Computed values

PBE+D3(BJ) gives LiCd2 (space group P6/mmm) a volume of 20.1 Å³/atom.
DFT (PBEsol) gives ordered Sn0.5Ge0.5O2 (space group #88) a volume of 10.4 Å³/atom.
DFT (PBEsol) predicts that Zr4Hf2CB5 (space group #156) (-2% strain applied along the [0001] axis) has a volume of 13.8 Å³/atom.
PET-OMat-S (machine-learned potential) gives Al2RhCu (space group #123) (at 12 GPa) a volume of 12.5 Å³/atom.
DFT-LDA gives WTiO5 (space group #38) a volume of 12.7 Å³/atom.
MACE-MPA-0 (machine-learned potential) predicts that PdCoSi2 (space group #4) has a volume of 12.4 Å³/atom.
AM05 gives CsCl-type AlCo a volume of 11.2 Å³/atom.
PET-OMAD-S (machine-learned potential) predicts that ordered Zr0.5Ti0.5Si (space group #59) has a volume of 16.2 Å³/atom.
DFT (PBE) predicts that ZnPb2Te3 (space group #164) has a volume of 31.4 Å³/atom.
MACE-MPA-0 (machine-learned potential) predicts that Sn4Ni3 (space group #12) has a volume of 18.3 Å³/atom. Experiment gives Sn4Ni3 (C2/m) a volume of 17.86 Å³/atom (diffraction).
r2SCAN meta-GGA predicts that LiLaNb2O7 (space group I-4m2) has a volume of 13.4 Å³/atom.
PET-MAD-S 1.6 (machine-learned potential) predicts that Ge2Si (space group #156) (-0.75% strain applied along the [11-20] axis) has a volume of 21.8 Å³/atom.
PET-OMAD-S (machine-learned potential) gives orthorhombic tridymite (SiO2) (space group #20) (-2% (001) biaxial strain) a volume of 14.7 Å³/atom. Measurements on unstrained SiO2 (C2221) find a volume of 15.08 Å³/atom (diffraction).
DFT (PBE) gives Sn2GeSi3N8 (space group #6) (-2.4% strain applied along the [001] axis) a volume of 12.8 Å³/atom.
r2SCAN meta-GGA predicts that Ru6Ta5Ti (space group #10) (-2% (010) biaxial strain) has a volume of 15.2 Å³/atom.
SCAN gives ScHfIr4 (space group F-43m) a volume of 15.9 Å³/atom.
r2SCAN+D3(BJ) gives HfS2 (space group #186) (remark: doubtful) a volume of 22.4 Å³/atom.
PET-OMat-S (machine-learned potential) gives Ag3InO2 (space group #67) (at 2 GPa) (remark: doubtful: it relaxed to a cell whose proportions differ from the given one's by over 8%) a volume of 18.8 Å³/atom.
PET-OMat-S+D3(BJ) (machine-learned potential) predicts that α-V2O5 (space group Pmmn) (at 2 GPa) has a volume of 12.5 Å³/atom. In experiments on V2O5 (Pmmn) at ambient pressure, the volume is 12.65 Å³/atom (diffraction).
r2SCAN meta-GGA gives ordered Si0.5Ge0.25Sn0.25 (space group #160) a volume of 24.2 Å³/atom.
PET-OMat-S (machine-learned potential) gives PtMn3 (space group #194) a volume of 12.1 Å³/atom. When PtMn3 (Pm-3m) is measured, the volume is 14.08 Å³/atom (diffraction).
DFT (PBE) gives Cu3AuBr4 (space group I4/mmm) a volume of 21.2 Å³/atom.
MACE-MPA-0 (machine-learned potential) gives KMgHBr2 (space group Pmmm) a volume of 23.9 Å³/atom.
DFT (PBE) gives TiSnCa2O6 (space group #25) a volume of 13.1 Å³/atom.